First-principles data

When K at the Ba position (K(Ba)) in Ba2GaO6Sb [Fm-3m] is calculated with the study of a defect (r2SCAN, against HSE06's band edges, with one trapped carrier's self-interaction removed), the defect formation energy at mid-gap under the most favorable growth conditions is 1.66 eV.

We ran DFT (r2SCAN) on AsP3Rh7 [I4/mmm] and found that its formation enthalpy is -0.75 eV per atom.

When Al2Ba2GeLi2Mg2N8Si [P-4] is calculated with DFT (r2SCAN), the electronic part of the relative permittivity at the r²SCAN level is 4.93.

When CoGeTa(100) [F-43m] (no spin) is calculated with DFT (r2SCAN) (remark: may be polar), the surface energy is 2.97 J/m2.

When AgBe4Au7O16 [C2/m] is calculated with DFT (r2SCAN), the electronic part of the relative permittivity at the r²SCAN level is 6.49.

When O3RaSn [P63/mmc] is calculated with r2SCAN+rVV10, the (001) surface energy (lowest-energy termination) is 1.31 J/m2.

When Li3Ag2AuGa4Al2O12 [C2/m] is calculated with DFT (r2SCAN), the energy above the lowest-energy combination of other phases is 22 meV/atom.

We ran DFT (r2SCAN) on CuPd2(102) [I4/mmm] and found that its work function is 4.95 eV.

When BaHfO6RbTa [Cmcm] is calculated with DFT (r2SCAN), the computed E_gap is 2.37 eV.

When the (001) surface of Ba2Ta2O7 [Immm] is calculated with DFT (r2SCAN), the surface energy is 0.60 J/m2.

We ran optB86b-vdW on BaFISnTe [P4/nmm] and found that its formation enthalpy is -1.90 eV per atom.

When C2TaZr [I41/amd] is calculated with DFT (r2SCAN), the formation enthalpy is -0.87 eV per atom.

We ran DFT (r2SCAN) on FO35Pb12TcTi11 [P1] and found that its mean atomic volume is 13.4 A^3/atom.

When Be16Cu4GePt3 [I-42m] is calculated with DFT (r2SCAN), the formation enthalpy is -0.32 eV per atom.

When takedaite (tricalcium borate) is calculated with a hybrid's calculation of manganese's light (HSE06 ΔSCF on r2SCAN+U's structure, scaled to measurement), the emission energy E_em of Mn²⁺ is 2.24 eV.

We ran r2SCAN+U on AgO6V2 [C2/c] and found that its formation enthalpy is -1.84 eV per atom.

We ran G₀W₀@r2SCAN on Mg3N4W [I-42m] and found that its computed G₀W₀ gap is 4.66 eV.

We ran DFT (r2SCAN) on O8Rb3W2 [P2/c] and found that its formation enthalpy is -2.18 eV per atom.

When KLaSe2 [R-3m] is calculated with r2SCAN+rVV10, the modulus of rigidity is 22 GPa and the Young's modulus is 56 GPa.

When Tl3Si26 [P-3m1] is calculated with DFT (PBEsol), the formation enthalpy is 0.04 eV per atom.

We ran DFT (r2SCAN) on CoH2Zr [Cmcm] and found that its formation enthalpy is -0.42 eV per atom.

We ran DD-r2SCANH with spin-orbit coupling on BeWO4N2 [P63mc] and found that its computed E_gap is 8.51 eV.

We ran DFT (r2SCAN) on cubic perovskite BaNbO3 and found that its modulus of rigidity is 100 GPa and its Young's modulus is 253 GPa.

When AuBGe7Ni16Pt15Si24 [P1] is calculated with DFT (r2SCAN), the energy above the lowest-energy combination of other phases is 41 meV/atom and the density of states at the Fermi level is 0.31 per eV per atom.